{"compound": "Be2PN3", "space_group": "Cmc2_1, orthorhombic", "method": "HSE06", "calculated minimum vertical gap between the valence and conduction bands [eV]": 6.48}
{"compound": "Ba4ZnO", "space_group": "Cmcm, orthorhombic", "system": "(3 1 0) surface", "method": "r2SCAN", "E_surf [J m⁻²]": 0.30}
{"compound": "ScHf2Sb", "space_group": "I-4, tetragonal", "system": "(0 0 1) surface", "method": "r2SCAN", "workfunction [eV]": 3.68}
{"compound": "Li2Mg4Zn3", "space_group": "P-3m1, trigonal", "method": "r2SCAN", "bulk modulus K [GPa]": 48}
{"compound": "Hf4Os7Ge6", "space_group": "Im-3m, cubic", "method": "r2SCAN", "magnetic moment per atom [μB/atom]": 0.00}
{"compound": "Hf2AgN", "space_group": "P6_3/mmc, hexagonal", "system": "(10-12) surface", "method": "r2SCAN", "workfunction [eV]": 3.62}
{"compound": "orthorhombic SiS2", "method": "HSE06+D3", "volume per atom [A^3/atom]": 23.2, "experiment": "volume = 24.96 Å³/atom (diffraction)"}
{"compound": "In3AsTe3", "space_group": "Cm", "system": "(010) surface", "method": "band alignment in G0W0 (on r²SCAN's bands)", "G₀W₀ ionisation potential (IP) [eV]": 5.49, "depth of the G0W0 quasiparticle conduction band edge below the vacuum level [eV]": 5.04}
{"compound": "La2Pd4Al3", "space_group": "Cmce, orthorhombic", "method": "phonons alone in r²SCAN, at 300 K", "electronic mean free path ℓ at room temperature calculated with r²SCAN [nm]": 1.8}
{"compound": "S8O", "space_group": "Pca2_1, orthorhombic", "system": "(2 1 0) surface", "method": "r²SCAN+rVV10", "E_surf [J m⁻²]": 0.17}
{"compound": "alpha-CsSO2F", "space_group": "Pnma, orthorhombic", "system": "(2 1 0) surface", "method": "band alignment in G0W0 (on r²SCAN's bands)", "G₀W₀ ionisation potential (IP) [eV]": 8.46, "EA (G0W0, most stable surface) [eV]": -0.03}
{"compound": "chalcopyrite BeGeAs2", "method": "r²SCANh", "calculated minimum vertical gap between the valence and conduction bands [eV]": 1.83, "crystal density [g cm⁻³]": 4.89, "E_compound − E_competing phases [meV/atom]": -68}
{"compound": "Na3InO3", "space_group": "P2_1/c, monoclinic", "method": "r²SCAN, quasi-harmonic to first order", "average linear CTE at room temperature (r2SCAN) [ppm/°C]": 19.4, "average Grüneisen parameter at room temperature (r2SCAN)": 1.24, "r2SCAN thermal pressure coefficient at room temperature [MPa/K]": 2.94}
{"compound": "Zr2Si", "space_group": "I4/mcm, tetragonal", "system": "(0 0 1) surface", "method": "PBEsol", "E_surf [J m⁻²]": 2.23}
{"compound": "Ag3Al5", "space_group": "Cm", "system": "(101) surface", "method": "r²SCAN+rVV10", "E_surf [J m⁻²]": 1.03}
{"compound": "AgIn2SbTe2", "space_group": "Cm, monoclinic", "method": "r2SCAN", "volume per atom [A^3/atom]": 34.6}
{"compound": "Nb4VNi4P4", "space_group": "I4/m, tetragonal", "method": "r2SCAN", "E_form [eV atom⁻¹]": -0.92}
{"compound": "Sr3Ag2", "space_group": "P4/mbm", "method": "r2SCAN", "volume per atom [A^3/atom]": 34.7, "experiment": "Sr3Ag2 (R-3): volume = 35.54 Å³/atom (diffraction)"}
{"compound": "Rb6HgSe4", "space_group": "P6_3mc, hexagonal", "method": "DD-RSH-CAM with spin-orbit coupling", "calculated bandgap energy [eV]": 3.12}
{"compound": "Y3Ge5", "space_group": "Fdd2, orthorhombic", "method": "r2SCAN", "mean E_vac for a set of vacancies [eV]": 0.89}
{"compound": "La5Ru3Ga2", "space_group": "I2_13, cubic", "method": "r2SCAN", "volume per atom [A^3/atom]": 24.3}
{"compound": "HfTa3C2", "space_group": "P-3m1, trigonal", "system": "(0001) surface", "method": "r2SCAN", "ΔE_ads of undissociated H2 at the r²SCAN level [eV]": -0.62}
{"compound": "BaCrF5", "space_group": "P2_12_12_1, orthorhombic", "method": "r²SCANh", "largest site-resolved magnetic moment [μB]": 2.38, "magnetization [T]": 0.00, "lowest energy among non-FM spin configurations, referenced to FM [meV per magnetic atom]": -2}
{"compound": "MnNbCl6", "space_group": "P-31c, trigonal", "method": "HSE06", "calculated minimum vertical gap between the valence and conduction bands [eV]": 1.54}